DFT results

α-Zr (P63/mmc); optB86b-vdW; lattice constant a: 3.203 Å; lattice constant c: 5.135 Å; vs observed: a = 3.23, c = 5.15 Å (α, hcp, phase stable below 840 C)
PbCu2O2 (C2/c), with r2SCAN cell and atomic positions; LC-ωPBE; computed band gap: 6.25 eV; vs observed: band gap = 1.7 eV (powder, optical measurement)
tetragonal NaBH4 (P42/nmc); vdW-DF2; bulk modulus: 21 GPa; vs observed: bulk modulus = 22.2 GPa (tetragonal)
FeSi2 (Cmce); r²SCANh; magnetic moment: 0.00 μB per atom
ZrI3 (Pmmn); r²SCAN+D3; formation energy: -1.11 eV per atom; vs observed: ZrI3 (phase not stated): formation enthalpy = -397.48 kJ/mol, or -1.0299 eV/atom (298 K)
alpha-KYbW2O8; DFT (LDA); lattice constant a: 10.456 Å; lattice constant b: 10.179 Å; lattice constant c: 7.350 Å; cell angle β: 130.68 degrees
CsYCdSe3 (Cmcm), using the r2SCAN-rVV10 relaxed structure; r²SCAN0; computed least direct gap: 4.13 eV; vs observed: optical gap = 2.54 eV (for light along the 11.1 Å axis, at an unstated temperature, by optical absorption, on a single crystal)
pyrite CoS2; vdW-DF3-opt2; computed band gap: 0.00 eV; vs observed: band gap = 0 eV (a metal, no gap)
NaH3Se2O6 (P21/c); MS2; computed least direct gap: 4.71 eV; vs observed: optical gap = 4.9 eV (single crystal, 298 K, approximate value, optical absorption edge)
YAu2 (I4/mmm); MACE-MPA-0 (a learned potential that was trained on PBE), at its own relaxed structure and not DFT's; formation energy: -0.86 eV per atom; vs observed: formation enthalpy = -253.8 kJ/mol (high-temperature direct synthesis calorimetry)
fct FePt; optB88-vdW; lattice constant a: 2.730 Å; lattice constant c: 3.758 Å; vs observed: a = 2.719, c = 3.722 Å (ordered FePt, small tetragonal cell)
K2Mn(SO4)2·2H2O (P-1); rVV10; computed band gap: 2.35 eV